First-principles data

Ca3(TeO3)2Br2 in C2/m | HSE06 | theoretical band gap: 4.62 eV
Ag8Sn3VTe4S8 in Fmm2 | HSE06 | theoretical band gap: 1.14 eV
Cd2SnSe4 in I-4, #82 | G0W0 with spin-orbit coupling | theoretical band gap: 1.80 eV
HfZr3O8 in P1, #1 | HSE06 | theoretical band gap: 5.54 eV
Fe2Ge in P-62m, #189 | r²SCAN | theoretical band gap: 0.00 eV
α-quartz GeO2 in P3121, #152 | HSE06 | theoretical band gap: 5.49 eV; vs expt.: band gap = 6.6 eV (hexagonal, quartz type)
orthorhombic BiTaO4 | DD-r2SCANH with spin-orbit coupling | theoretical band gap: 4.72 eV; vs expt.: BiTaO4 (phase not stated): band gap = 2.7 eV
Suzuki-type Na6MgCl8 | r2SCAN+rVV10 | theoretical band gap: 6.06 eV
Zn16Ti7SnO32 in C2/m, #12 | r2SCANh | theoretical band gap: 2.94 eV
Ca3UO6 in R-3, #148 | an optimally tuned hybrid with spin-orbit coupling | theoretical band gap: 4.76 eV
α-OsP4 | HSE06 | theoretical band gap: 1.26 eV; vs expt.: band gap = 0.4 eV (r, CdP4 type, powder, 300 to 500 K, thermal gap, twice the resistivity activation energy, resistivity vs temperature)
Li2BeSiO4 in Pc | an optimally tuned hybrid | theoretical band gap: 10.06 eV
Sm3NS3 in Pnma | GW (G₀W₀@r2SCAN) (remark: 4f levels left out) | theoretical band gap: 2.50 eV
Sr8Pa3IrF44 in P1 | HSE06 | theoretical band gap: 2.48 eV
Ba24RhSn7O40 in I-4, #82 | HSE06 | theoretical band gap: 2.11 eV
Au2In2TeSe3 in C2, #5 | HSE06 | theoretical band gap: 1.28 eV
Tl3BSe3 in P21/m, #11, spin-paired calculation | r2SCAN+rVV10 | theoretical band gap: 1.07 eV
CuVO3 in R3c, #161 | HSE06 | theoretical band gap: 1.37 eV
Co3MnO8 in P63mc, #186 | HSE06 | theoretical band gap: 2.17 eV
Rb2USi4O12 in P-1 | HSE06 | theoretical band gap: 4.84 eV
ScNi6Zn6 in Immm | r²SCAN | theoretical band gap: 0.00 eV
Zn4BeS5 in I-4m2 | HSE06 | theoretical band gap: 3.76 eV
Rb16Li8TlAl7H48 in C2/m, #12 | r2SCANh | theoretical band gap: 2.89 eV
ScNbO4 in P21/c, #14 | HSE06 | theoretical band gap: 4.96 eV; vs expt.: ScNbO4 (monoclinic wolframite-type, P2/c): band gap = 4.8 eV (powder, UV-vis diffuse reflectance)
LuCuW2O8 in P2/c, #13 | DD-r2SCANH with spin-orbit coupling | theoretical band gap: 2.13 eV
Ba2SnS4 in P21/c | HSE06 | theoretical band gap: 3.02 eV
Zr2Ni6Si in C2/m, #12 | r²SCAN | theoretical band gap: 0.00 eV
ScAlO3 perovskite | r²SCAN | theoretical band gap: 5.19 eV
KGaTe2 in I-42d, #122 | HSE06 | theoretical band gap: 2.14 eV
AcSnSe3 in P21/c, #14 | DD-r2SCANH with spin-orbit coupling | theoretical band gap: 2.21 eV
Nb4SiC2 in Cmcm, #63 | r²SCAN | theoretical band gap: 0.00 eV
CaGe2O5 in Pbam, start: r²SCAN | GW (G₀W₀@r2SCAN) | theoretical band gap: 5.86 eV